Simulation summary

Compound & Symmetry & Functional & Result & measured \\
\hline
LaBi2O4I & No. 123 & HSE06 & theoretical Eg (direct) 2.42 eV; mass per unit volume 7.96 g/cm3; energy relative to competing phases -50 meV/atom & - \\
wurtzite beryllium telluride & No. 186 & HSE06 & theoretical Eg (direct) 3.55 eV; mass per unit volume 5.08 g/cm3 & BeTe (F-43m): smallest direct gap 4.2 eV, density 5.09 g/cm³ \\
quicklime (CaO) & No. 194 & HSE06 & theoretical Eg (direct) 4.61 eV & CaO (Fm-3m): smallest direct gap 7.08 eV (assigned to Γ though others put the least direct gap at X, at an unstated temperature) \\
Cu2ZnGeTeS3 & No. 8 & HSE06 & theoretical Eg (direct) 1.17 eV & - \\